- Zr8N9 [P-3m1]: DFT (r2SCAN) volume 12.2 Å³/atom
- yavapaiite-type BaTiP2O8: DFT (r2SCAN) energy of formation -2.97 eV/atom
- ThS [Fm-3m]: r²SCAN+rVV10 bulk modulus 128 GPa; vs observed: bulk modulus = 145 GPa (powder, isothermal, static compression)
- PdRb2S [Cmcm, No. 63]: hybrid DFT (HSE06) energy of formation -0.82 eV/atom
- (010)-oriented Ti3Bi2K2O10 surface [Aea2, No. 41], against: CdTe: HSE06, as a correction to r²SCAN+rVV10 ionisation energy by HSE06 4.52 eV, electron affinity by HSE06 0.40 eV
- Zn2Cu6Os6Ru3NiH2 [P3m1, No. 156]: DFT (r2SCAN) volume 12.1 Å³/atom
- Rh6AlAg24GdF48 [P-1, No. 2]: r²SCANh energy of formation -1.74 eV/atom
- (012)-oriented Cu2NiSc surface [Pmmn, No. 59], spin-restricted: DFT (r2SCAN) work function 4.05 eV
- Pd6HfY [R-3m, No. 166]: DFT (r2SCAN) bulk modulus 163 GPa
- (102)-oriented Mo7Nb surface [P4/mmm, No. 123]: DFT (r2SCAN) surface energy 3.11 J/m2
- Ag2NiTi2 [I4/mmm, No. 139]: DFT (r2SCAN) energy of formation -0.11 eV/atom
- CaMn2O4 [Fdd2], compare: structure: RPBE volume in RPBE 12.78 Å³ per atom, formation energy in RPBE -1.982 eV per atom, largest moment on an atom in RPBE 3.07 μB; vs observed: CaMn2O4 (Pbcm): volume = 10.84 Å³/atom (280 K, diffraction)
- Ga3Pt9Er2 [I4/mmm, No. 139]: DFT (r2SCAN) (remark: 4f levels left out) calculated band gap 0.00 eV
- Au2LuCsSb2 [P63/mmc, No. 194]: DFT (r2SCAN) volume 30.1 Å³/atom
- GaCuI4 [I-4, No. 82]: hybrid DFT (HSE06) calculated band gap 3.19 eV
- (110)-oriented Ga2Co21B6 surface [Fm-3m, No. 225]: DFT (r2SCAN) surface energy 2.49 J/m2